Computed values

PBEsol run on Na₂Li₂OSe (space group R-3m) finished: mass density = 2.463 g/cm^3, mean nearest-neighbour distance = 2.400 angstrom, lattice parameter a = 4.220 angstrom, lattice parameter c = 20.30 angstrom, average distance from the Se site to its 8 nearest neighbors = 2.713 angstrom
PBEsol run on SnSi₂C₃ (space group Cm) finished: mass density = 3.755 g/cm^3, mean nearest-neighbour distance = 1.772 angstrom, lattice parameter a = 21.06 angstrom, unit cell dimension b = 2.639 angstrom, lattice parameter c = 6.927 angstrom, interaxial angle β in the conventional cell = 104.3 °
PBEsol run on InB3N4 (space group P-43m) finished: mass density = 5.275 g/cm^3, mean nearest-neighbour distance = 1.706 angstrom, lattice parameter a = 4.000 angstrom, average distance from the In site to its 4 nearest neighbors = 1.967 angstrom
PBEsol run on 4H-Cu finished: mass density = 9.207 g/cm^3, mean nearest-neighbour distance = 2.530 angstrom, lattice parameter a = 2.532 angstrom, lattice parameter c = 8.258 angstrom, shortest Cu–X distance (X any atom) = 2.530 angstrom; vs experimental value: Cu (phase not stated): density 8.96 g/cm³ (cubic)
r²SCAN run on LiF (space group Fm-3m) finished: mass density = 2.735 g/cm^3, mean nearest-neighbour distance = 1.989 angstrom, lattice parameter a = 3.979 angstrom, average distance from the Li site to its 6 nearest neighbors = 1.989 angstrom; vs experimental value: density 2.601 g/cm³ (NaCl type), a = 4.02 Å (X-ray diffraction)
PBEsol run on HfZrO₄ (hafnium zirconium oxide) (space group P2₁) finished: mass density = 8.059 g/cm^3, mean nearest-neighbour distance = 2.075 angstrom, lattice parameter a = 5.103 angstrom, unit cell dimension b = 5.187 angstrom, lattice parameter c = 5.269 angstrom, interaxial angle β in the conventional cell = 99.58 °
PBE run on Ag-Cu-Sn compound Ag₂CuSn (space group P-6m2) finished: mass density = 8.755 g/cm^3, mean nearest-neighbour distance = 2.794 angstrom, lattice parameter a = 3.063 angstrom, lattice parameter c = 9.289 angstrom, average distance from the Cu site to its 12 nearest neighbors = 2.884 angstrom
PBEsol run on α-Bi finished: mass density = 10.08 g/cm^3, mean nearest-neighbour distance = 3.080 angstrom, lattice parameter a = 4.528 angstrom, lattice parameter c = 11.63 angstrom, average distance from the Bi site to its 6 nearest neighbors = 3.264 angstrom; vs experimental value: density 9.8 g/cm³ (native bismuth), a = 4.56, c = 11.87 Å (single crystal)
PBE run on Na₂H₂OS (space group Pm) finished: mass density = 1.757 g/cm^3, mean nearest-neighbour distance = 1.547 angstrom, lattice parameter a = 3.840 angstrom, unit cell dimension b = 4.075 angstrom, lattice parameter c = 5.873 angstrom, interaxial angle β in the conventional cell = 98.95 °
PBE run on HfNb₂O₆ (hafnium niobium oxide) (space group C222) finished: mass density = 3.550 g/cm^3, mean nearest-neighbour distance = 1.916 angstrom, lattice parameter a = 5.786 angstrom, unit cell dimension b = 10.68 angstrom, lattice parameter c = 6.971 angstrom, average distance from the Nb site to its 4 nearest neighbors = 1.910 angstrom
PBE run on Rh-Ru-Ni compound RhRu₂Ni (space group P3m1) finished: mass density = 11.39 g/cm^3, mean nearest-neighbour distance = 2.588 angstrom, lattice parameter a = 2.702 angstrom, lattice parameter c = 8.388 angstrom, average distance from the Ru site to its 12 nearest neighbors = 2.656 angstrom
PBEsol run on SrPbZrSnO₆ (space group I-4) finished: mass density = 7.332 g/cm^3, mean nearest-neighbour distance = 2.174 angstrom, lattice parameter a = 5.733 angstrom, lattice parameter c = 8.278 angstrom, average distance from the Sn site to its 6 nearest neighbors = 2.063 angstrom
r²SCAN run on Cs₂KInI₆ (cesium potassium indium iodide) (space group Fm-3m), (001) in-plane biaxial strain of +1.2% finished: mass density = 3.940 g/cm^3, mean nearest-neighbour distance = 3.266 angstrom, minimum first-shell coordination distance d_min of K = 3.320 angstrom, longest K–neighbour distance in the first coordination sphere = 3.386 angstrom, out-of-plane strain normal to (001) = -0.413 %
PBEsol run on WReO₆ (tungsten rhenium oxide) (space group P4/mmm), initial symmetry Pmm2 finished: mass density = 7.122 g/cm^3, mean nearest-neighbour distance = 1.886 angstrom, lattice parameter a = 3.787 angstrom, lattice parameter c = 7.577 angstrom, shortest W–X distance (X any atom) = 1.893 angstrom
PBE+D3(BJ) run on TiHfS₄ (titanium hafnium sulfide) (space group P3m1) finished: mass density = 4.851 g/cm^3, mean nearest-neighbour distance = 2.477 angstrom, lattice parameter a = 3.495 angstrom, lattice parameter c = 11.47 angstrom, average distance from the Hf site to its 6 nearest neighbors = 2.514 angstrom
PBE run on Ti₂Pd₂GeSi (space group Pmn2₁) finished: mass density = 7.371 g/cm^3, mean nearest-neighbour distance = 2.519 angstrom, lattice parameter a = 3.832 angstrom, unit cell dimension b = 6.399 angstrom, lattice parameter c = 7.521 angstrom, average distance from the Pd site to its 12 nearest neighbors = 2.789 angstrom